DFT results

Compound, Symmetry, Case, observed, Method, Remark, Result
Co3Pt2Si5, P4/mmm, -, -, HSE06 hybrid DFT, -, theoretical band gap Eg 0.00 eV
O, P42/mnm, at 1.5 GPa, -, ωB97X, -, maximum local spin moment 0.838 μB
FeCo2Ir2ZnGa2, Fmm2, -, -, PBEsol+DMFT, -, long-time d-shell moment in the paramagnet (maximum over sites) 2.711 μB; maximum equal-time d-shell moment 2.890 μB
Sb2Te3, No. 109, -, Sb2Te3 (R-3m): highest zone-centre phonon = 166.4 cm⁻¹ (Raman), GGA-PBEsol, without LO-TO splitting, highest Γ-point phonon frequency 167 cm-1